Computed values

compound  space group  system  functional  remark  result  measured
Cu3Ni2Fe3  P4/mmm  -  PBEsol+DMFT at 600 K with a fixed double counting, paramagnetic  -  calculated paramagnetic-phase band gap from dynamical mean-field theory 0.0 eV; largest instantaneous local magnetic moment along one axis from DMFT 2.57 μ_B; max. long-lived local moment mz (DMFT, PM phase) 2.20 μ_B  -
TlPd3  P6_3/mmc  -  LDA  -  volume per atom 15.7 Å3/atom  TlPd3 (I4/mmm): volume 16.11 Å³/atom (diffraction)
RuMnTiZr3O  F-43m  -  r²SCAN  -  bulk modulus B0 149 GPa  -
SnSi6  P-1  -  r²SCAN  -  heat of formation 0.06 eV/atom  -
ordered Ge0.75Si0.25O2  C2/m  -  r²SCAN  -  calculated energy gap 3.22 eV  -
Ca2NiMoO6  Cmc21  -  r2SCAN+U  -  density ρ 3.54 g/cc; energy above the lowest-energy combination of other phases 174 meV per atom  -
Re3OsCu2S8  I-42m  (100) facet  r²SCAN  -  vacuum work function 4.86 eV  -
Ti2SrH6  Pnma  -  r²SCAN  -  density ρ 3.66 g/cc; energy above the lowest-energy combination of other phases 69 meV per atom; E_coh per atom 3.31 eV/atom; density of states at the Fermi energy 0.09 per eV per atom  -
Al4Ga7As11  R3m  -  r²SCAN  -  density ρ 4.70 g/cc; energy above the lowest-energy combination of other phases 0 meV per atom; E_coh per atom 3.51 eV/atom  -
Mn6NbTa2Ti3Ge5Si  Amm2  -  r²SCAN  the magnetic order is undecided  maximum local magnetic moment 3.14 μ_B; saturation magnetization 0.00 T; magnitude of the spin polarisation of the Fermi-level density of states 0.00 %; ferromagnetic stabilization energy relative to the lowest competing magnetic order -2.6 meV per magnetic atom  -
Al6Ta2WO9  P321  -  r²SCAN  -  heat of formation -2.73 eV/atom  -
Ge2Sb2Po5  P-3m1  -  r2SCAN+D4  -  net spin moment 0.00 μB/atom  -
MnNiS2  P3m1  -  r2SCAN+rVV10  -  volume per atom 17.2 Å3/atom  -
GaNi3P3  Amm2  -  r2SCAN+rVV10  -  net spin moment 0.00 μB/atom  -
CoYSr2O5  P1  -  r2SCAN+U  -  net spin moment 0.00 μB/atom  -
RuBi2O5  Pnma  -  r2SCAN+rVV10  -  net spin moment 0.00 μB/atom  -
Ti3MgSe6  P2_1/m  -  r2SCAN+rVV10  the magnetic order is undecided  maximum local magnetic moment 0.84 μ_B; saturation magnetization 0.11 T; magnitude of the spin polarisation of the Fermi-level density of states 67 %; ferromagnetic stabilization energy relative to the lowest competing magnetic order 0.0 meV per magnetic atom  -
CrBaAs  P4/nmm  (001) facet  r2SCAN+rVV10  -  vacuum work function 2.12 eV  -
Sn4RuFe3Zr3Sc  Pm  -  r²SCAN  -  maximum local magnetic moment 2.72 μ_B; saturation magnetization 0.00 T; magnitude of the spin polarisation of the Fermi-level density of states 0.00 %; ferromagnetic stabilization energy relative to the lowest competing magnetic order -74.3 meV per magnetic atom  -
Mo5CrTe6  Pm  -  r2SCAN+rVV10  -  maximum local magnetic moment 2.60 μ_B; saturation magnetization 0.00 T; ferromagnetic stabilization energy relative to the lowest competing magnetic order -106.7 meV per magnetic atom  -
RuSn2Se6  Pm  -  r2SCAN+rVV10  -  density ρ 6.44 g/cc; energy above the lowest-energy combination of other phases 36 meV per atom; E_coh per atom 3.76 eV/atom  -
Cu2PSe4F  C2/m  -  r2SCAN+rVV10  -  density ρ 4.77 g/cc; energy above the lowest-energy combination of other phases 31 meV per atom; E_coh per atom 3.47 eV/atom; density of states at the Fermi energy 0.72 per eV per atom  -
AlCoB  Amm2  -  r²SCAN  -  heat of formation -0.26 eV/atom  -
Mn2Rb7I11  C2/c  -  r2SCAN+U+rVV10  the magnetic order is undecided  net spin moment 0.00 μB/atom  -
In2Zn3N4  I-4  -  r²SCAN  -  heat of formation 0.09 eV/atom  -
In11C20F17  P1  -  r2SCAN+rVV10  -  volume per atom 14.6 Å3/atom  -
Fe4MoTi  F-43m  double counting: fixed, bands: pbesol, kelvin: 600  PBEsol+DMFT at 600 K with a fixed double counting  -  minimum of the magnetic-ion character at the VBM and at the CBM (DMFT, 0 if gapless or if the gap is set by a wide band) 0.00 %  -
Ba2SrFeN3  R-3  -  r²SCAN  -  density ρ 5.11 g/cc; energy above the lowest-energy combination of other phases 12 meV per atom; E_coh per atom 4.31 eV/atom  -
MgSiO3  R32  -  an optimally tuned hybrid  -  calculated energy gap 8.85 eV  MgSiO3 (enstatite, Pbca): band gap 8.8 eV (300 K, normal-incidence specular reflectance)
MoMnLiO4F  P-1  -  r²SCAN  -  bulk modulus B0 43 GPa  -
CuCF6  I4/mcm  -  r2SCAN+rVV10  -  net spin moment 0.00 μB/atom  -
Be26Si3P16  C222  -  HSE06  -  calculated energy gap 0.75 eV  -